NaAu(IO3)4 (P21/c): theory against experiment

Volume
- calculated, r²SCAN: 15.26 Å³/atom
- lab: 15.13 Å³/atom (293 K, diffraction)